Computed values

tetragonal ZrAl3 | DFT (r2SCAN) | volume 17.2 Å3/atom; vs expt.: volume 17.28 Å³/atom (diffraction)
L12 LaPb3 | RPBE | volume 31.8 Å3/atom; vs expt.: volume 29.52 Å³/atom (diffraction)
Pb4ZnSe5 in I4/mmm | DFT (LDA) | volume 26.5 Å3/atom
RbKH4N2 in Pm, -0.75% [100] uniaxial strain | PET-OMAD-S (machine-learned potential) | volume 13.8 Å3/atom
ZrPt2Si3 in Pmc21 | DFT (LDA) | volume 15.8 Å3/atom
Fe3Ni2 in C2/m, -2.25% uniaxial strain along [001] | MEAM (force field) | volume 11.5 Å3/atom
MgZnO2 in R3m, +1.2% (0001) biaxial strain | r2SCAN+D3(BJ)-ATM | volume 11.9 Å3/atom
MgIn2GeO6 in P-6m2, P = 4 GPa | PET-OMAD-S+D3(BJ) (machine-learned potential) | volume 11.4 Å3/atom
Ba2SrTi3O9 in P4/mmm, -4.5% [100] uniaxial strain | DFT (r2SCAN) | volume 12.3 Å3/atom
fluorite-type CoSi2, +3% [110] uniaxial strain | DFT (LDA) | volume 12.4 Å3/atom; vs expt.: unstrained CoSi2 (Fm-3m): volume 12.87 Å³/atom (diffraction)
AlInGa6Sb6As2 in Imm2, -1.6% uniaxial strain along [010] | DFT (r2SCAN) | volume 28.0 Å3/atom
InAgSi2O6 in I-42m, P = 4 GPa | DFT (PBE) | volume 9.4 Å3/atom